Computed values

beta-MoSi₂ (P6₂22), +3% biaxial strain parallel to (0001), zero out-of-plane strain by PET-OMat-S (machine-learned potential) (remark: without LO-TO splitting) → maximum zone-center phonon frequency (no LO-TO splitting) 390 1/cm [observed: unstrained MoSi2 (I4/mmm): highest zone-centre phonon = 440 cm⁻¹ (Raman scattering)]
WNi2 (I4/mmm) by PBE (remark: without LO-TO splitting) → maximum zone-center phonon frequency (no LO-TO splitting) 251 1/cm
HfW₃C₄ (P4̄3m) by PET-OMAD-S (machine-learned potential) (remark: without LO-TO splitting) → maximum zone-center phonon frequency (no LO-TO splitting) 714 1/cm
ordered Cd₀.₅Zn₀.₅Se (P3m1) by Stillinger-Weber (force field) (remark: without LO-TO splitting) → maximum zone-center phonon frequency (no LO-TO splitting) 318 1/cm
ordered Ge₀.₇₅Si₀.₂₅ (R3m), -1% (101̄0) biaxial strain by GFN1-xTB (tight binding) (remark: without LO-TO splitting) → maximum zone-center phonon frequency (no LO-TO splitting) 330 1/cm
Sc₂SeTe₂, nanosheet by PET-OMat-S (machine-learned potential) (remark: without LO-TO splitting) → maximum zone-center phonon frequency (no LO-TO splitting) 252 1/cm
Cd₃F₂Br₂Cl₂ (Fmmm), uniaxial strain ∥ [010]: -1% by PBEsol (remark: without LO-TO splitting) → maximum zone-center phonon frequency (no LO-TO splitting) 479 1/cm
La2FeVO6 (P4/mmm) by MACE-MPA-0 (machine-learned potential) (remark: without LO-TO splitting) → maximum zone-center phonon frequency (no LO-TO splitting) 590 1/cm
ErV (P-6m2) by PET-OMat-S (machine-learned potential) (remark: doubtful: it relaxed to a cell whose proportions differ from the given one's by over 8%; without LO-TO splitting) → maximum zone-center phonon frequency (no LO-TO splitting) 155 1/cm
half-Heusler YPdBi by SevenNet-0 (machine-learned potential) (remark: without LO-TO splitting) → maximum zone-center phonon frequency (no LO-TO splitting) 121 1/cm
AuI (P42/ncm), +4.5% biaxial strain in the (001) plane, other dimensions held by PBE+D3(BJ) (remark: without LO-TO splitting) → maximum zone-center phonon frequency (no LO-TO splitting) 196 1/cm
beta-GaS, +4.5% biaxial strain parallel to (0001), zero out-of-plane strain by PBE+D3 (remark: without LO-TO splitting) → maximum zone-center phonon frequency (no LO-TO splitting) 331 1/cm [observed: unstrained GaS (β, P63/mmc): highest zone-centre phonon = 360.6 cm⁻¹ (single crystal, 298 K, A1g, highest Raman-active mode, Raman scattering)]
BaNCTeCl (P2₁/m) by SevenNet-l3i5 (machine-learned potential) (remark: without LO-TO splitting) → maximum zone-center phonon frequency (no LO-TO splitting) 2044 1/cm
NaAg₇O₄ (R3̄m) by MACE-MPA-0 (machine-learned potential) (remark: without LO-TO splitting) → maximum zone-center phonon frequency (no LO-TO splitting) 493 1/cm
AlGaO3 (R32) by PBE (remark: without LO-TO splitting) → maximum zone-center phonon frequency (no LO-TO splitting) 681 1/cm
Ge5As3 (Pm-3m) by PET-OMAD-S (machine-learned potential) (remark: without LO-TO splitting) → maximum zone-center phonon frequency (no LO-TO splitting) 163 1/cm
In₂GaAuSb₄ (R3m) by PET-OMat-S (machine-learned potential) (remark: without LO-TO splitting) → maximum zone-center phonon frequency (no LO-TO splitting) 194 1/cm
Ga2AlP2As (P3m1) by PBEsol (remark: without LO-TO splitting) → maximum zone-center phonon frequency (no LO-TO splitting) 425 1/cm
Rb5CuSe3 (P-62m), +3% biaxial strain in the (11-20) plane by PET-OMat-S (machine-learned potential) (remark: without LO-TO splitting) → maximum zone-center phonon frequency (no LO-TO splitting) 161 1/cm
Pt₂ZnSn (F4̄3m), pressure: 4 GPa by PET-OMAD-S (machine-learned potential) (remark: without LO-TO splitting) → maximum zone-center phonon frequency (no LO-TO splitting) 172 1/cm
1T-HfSe2 (P-3m1), -0.75% biaxial strain in the (0001) plane by PBE+D3(BJ) (remark: without LO-TO splitting) → maximum zone-center phonon frequency (no LO-TO splitting) 224 1/cm
ordered CuI₀.₂₅Cl₀.₇₅ (P4̄3m), -3% biaxial strain parallel to (111), zero out-of-plane strain by PBEsol (remark: without LO-TO splitting) → maximum zone-center phonon frequency (no LO-TO splitting) 293 1/cm
CoRhAl (P3m1) by SevenNet-0 (machine-learned potential) (remark: without LO-TO splitting) → maximum zone-center phonon frequency (no LO-TO splitting) 355 1/cm
1T-TiSe₂ by r2SCAN+rVV10 (remark: without LO-TO splitting) → maximum zone-center phonon frequency (no LO-TO splitting) 304 1/cm
zinc-blende GaSb (F-43m), +1.5% uniaxial strain along [111] by PBEsol (remark: without LO-TO splitting) → maximum zone-center phonon frequency (no LO-TO splitting) 218 1/cm [observed: unstrained GaSb (zinc blende, F-43m): highest zone-centre phonon = 225.6 cm⁻¹ (Raman scattering)]
ZrSe₂ (P3̄m1), uniaxial strain ∥ [11̄00]: -1% by GFN1-xTB (tight binding) (remark: doubtful: it relaxed to a cell whose proportions differ from the given one's by over 8%; without LO-TO splitting) → maximum zone-center phonon frequency (no LO-TO splitting) 191 1/cm
ordered Hg₀.₅Zn₀.₅S (R3m), +3% (0001) biaxial strain by Stillinger-Weber (force field) (remark: without LO-TO splitting) → maximum zone-center phonon frequency (no LO-TO splitting) 437 1/cm
rock-salt AgCl (Fm-3m) by PBEsol+D3 (remark: without LO-TO splitting) → maximum zone-center phonon frequency (no LO-TO splitting) 138 1/cm [observed: highest zone-centre phonon = 119 cm⁻¹ (25 K, far-infrared reflection)]
WSTe (P6̄m2) by PET-MAD-S 1.6+D3(BJ) (machine-learned potential) (remark: without LO-TO splitting) → maximum zone-center phonon frequency (no LO-TO splitting) 409 1/cm
ordered AlAs₀.₅Sb₀.₅ (P4̄m2), +1% (001) biaxial strain by SevenNet-l3i5 (machine-learned potential) (remark: without LO-TO splitting) → maximum zone-center phonon frequency (no LO-TO splitting) 324 1/cm
MgN₂ (I4/mmm) by PET-OMAD-S (machine-learned potential) (remark: without LO-TO splitting) → maximum zone-center phonon frequency (no LO-TO splitting) 1488 1/cm
MgCdCu₂O₄ (P3m1) by SevenNet-0 (machine-learned potential) (remark: without LO-TO splitting) → maximum zone-center phonon frequency (no LO-TO splitting) 464 1/cm